DFT results

TiSnS3Se in Imm2; DFT (r2SCAN); V/N 23.0 Å^3/atom
BaPd2Zn2 in Fmmm; HISS; V/N 21.5 Å^3/atom
Pt2Ag3 in P4_2/m; DFT-PBEsol; V/N 15.9 Å^3/atom
Fe2PdMn3Ni9 in Imm2; DFT (r2SCAN); V/N 11.7 Å^3/atom
Pt6Ni5Si in Cmmm; DFT-PBEsol; V/N 12.9 Å^3/atom
GaGeSe in C2/m; PET-OMat-S+D3(BJ) (machine-learned potential); V/N 24.3 Å^3/atom
BaTiO3 in C2/c; SevenNet-0 (machine-learned potential); V/N 18.3 Å^3/atom [expt.: BaTiO3 (R3m): volume = 12.84 Å³/atom (diffraction)]
RuPd3Si4 in Pm; optPBE-vdW; V/N 14.8 Å^3/atom
BeCd3Te2Se2 in Cmm2; PET-MAD-S 1.6 (machine-learned potential); V/N 28.4 Å^3/atom
CuAg6Pd5Sn4 in Fmm2; SevenNet-0 (machine-learned potential); V/N 17.6 Å^3/atom
Hf2Te3Se3 in Pm; HSE06+D3(BJ); V/N 24.8 Å^3/atom
Mn3SiGe in R-3m; DFT-PBEsol; V/N 12.7 Å^3/atom
ordered YSe0.25S0.75 in Cmmm; PET-MAD-S 1.6 (machine-learned potential); V/N 21.8 Å^3/atom
Sr2Ir2CuSi3 in Amm2; PET-OMat-S (machine-learned potential); V/N 19.2 Å^3/atom
Au2Cu2SnBi in I4mm; DFT-PBEsol; V/N 18.7 Å^3/atom
AlIn3Ga6P10 in P1; hybrid DFT (HSE06); V/N 21.9 Å^3/atom
Sr2ZnGeN in P21/m; DFT (r2SCAN); V/N 23.3 Å^3/atom
Ta2NiGe in P2_1/m; r²SCAN+rVV10; V/N 15.2 Å^3/atom
Sc3Ga in P63/mmc; PET-OMat-S (machine-learned potential); V/N 21.3 Å^3/atom
Pb3SnSe2Te2 in Cm; DFT-PBEsol; V/N 30.3 Å^3/atom
AgInSnSe4 in Imma; PET-OMAD-S (machine-learned potential); V/N 25.5 Å^3/atom
BaCaCdPAs in Cmc2_1; MS0; V/N 27.9 Å^3/atom
Cd2HgS2Se in Cmc2_1; DFT-PBEsol; V/N 26.1 Å^3/atom
Cu2HgGeTeS3 in Cm; DFT (r2SCAN); V/N 21.9 Å^3/atom